Calculated properties

- BaPuO3 (Pm-3m): DFT-r2SCAN volume 16.9 Å³/atom [measured: BaPuO3 (Pnma): volume = 16.84 Å³/atom (diffraction)]
- Pd3Bi2Se2 (C2/m): PET-MAD-S 1.6 (machine-learned potential) volume 22.4 Å³/atom
- CaSnN2 (Pmmn, orthorhombic): DFT-r2SCAN volume 15.3 Å³/atom
- In2AsP (Pmn21, orthorhombic): DFT-PBEsol volume 26.8 Å³/atom
- Y2Pt4In3 (P-3m1, trigonal): DFT-r2SCAN volume 20.5 Å³/atom
- Rb2PbBr2I2 (I4/mmm, tetragonal): LAK volume 46.3 Å³/atom
- Au2NiSn (P4/nmm): vdW-DF-C09 volume 16.8 Å³/atom
- NbPt6Sn (P4/mmm, tetragonal): SCAN+rVV10 volume 15.5 Å³/atom
- Nb4V2Mo3 (P-3m1, trigonal), (0001) in-plane biaxial strain of -1%: DFT-r2SCAN volume 16.0 Å³/atom
- Ni4SiGe (Pmn21, orthorhombic): DFT-HSE06 volume 11.1 Å³/atom
- cubic inverse perovskite Ca3GeO, under 3 GPa pressure: PBEsol+D3(BJ) volume 18.8 Å³/atom [measured: Ca3GeO (Pm-3m) at ambient pressure: volume = 21.14 Å³/atom (diffraction)]
- Au2AgIn2Sn (R3m, rhombohedral), (0001) in-plane biaxial strain of -1.2%: DFT-PBEsol volume 22.3 Å³/atom
- CsSe3 (P-1, triclinic): DFT-r2SCAN volume 36.5 Å³/atom
- Fe2Cr3Se8 (R3m, rhombohedral): optB88-vdW volume 21.4 Å³/atom
- HgCdSTe (R3m, rhombohedral): DFT-r2SCAN volume 30.5 Å³/atom
- CrRu5Si4 (P4/mmm, tetragonal): DFT-r2SCAN (remark: not the ground state) volume 12.6 Å³/atom
- chalcopyrite AgAlSe2, (001) in-plane biaxial strain of -1%: SevenNet-l3i5 (machine-learned potential) volume 25.2 Å³/atom [measured: unstrained AgAlSe2 (I-42d): volume = 23.83 Å³/atom (diffraction)]
- Pt4NiCu3 (P4/mmm, tetragonal), under uniaxial strain of -1.5% in the [100] direction: DFT-r2SCAN volume 13.4 Å³/atom
- Sr2Ag2ZrSe4S (Cm, monoclinic): DFT-r2SCAN volume 24.9 Å³/atom
- HRhS2 (Pmn21, orthorhombic), (010) in-plane biaxial strain of +0.8%: PET-MAD-S 1.6+D3(BJ) (machine-learned potential) volume 15.9 Å³/atom
- BaPtO3 (Cmcm, orthorhombic): DFT-HSE06 volume 13.6 Å³/atom
- Rh3Ni3Ru2Al8 (P4/mmm, tetragonal): SevenNet-0 (machine-learned potential) volume 13.1 Å³/atom
- Pb2SeTe (P-3m1): DFT-r2SCAN volume 39.7 Å³/atom
- Nb3Ir (Pm-3n, cubic): PET-OMAD-S (machine-learned potential) volume 16.7 Å³/atom [measured: volume = 16.89 Å³/atom (diffraction)]